We ran HSE06 on Li2CeO3 (No. 65) and found that its calculated band gap is 4.35 eV.
We ran r2SCAN on Zr3Ni2Zn3 (P-62m) and found that its calculated band gap is 0.00 eV.
We ran HSE06 on C6H16N4O6 (No. 14) and found that its calculated band gap is 5.63 eV.
When AgAl2O2(PO4) (C2/c) is calculated with HSE06, the calculated band gap is 4.65 eV.
When Ba2Ag3AlGe4 (No. 115) is calculated with r2SCAN, the calculated band gap is 0.00 eV.
When Sr4As3 (No. 220) is calculated with HSE06, the calculated band gap is 0.00 eV.
We ran HSE06 on EuMg5As4 (No. 164) and found that its calculated band gap is 1.08 eV.
We ran HSE06 on Ag9Si2O8(NO3) (No. 1) and found that its calculated band gap is 1.51 eV.
We ran HSE06 on Sc2I2Br (No. 12) and found that its calculated band gap is 0.99 eV.
When C12H13N3O6 (No. 4) is calculated with HSE06, the calculated band gap is 3.11 eV.
When CBBF (No. 155) is calculated with HSE06, the calculated band gap is 7.82 eV. When it is measured, the optical gap is 8.23 eV (UV absorption edge).
When C9H6OS (Pc) is calculated with HSE06, the calculated band gap is 3.53 eV.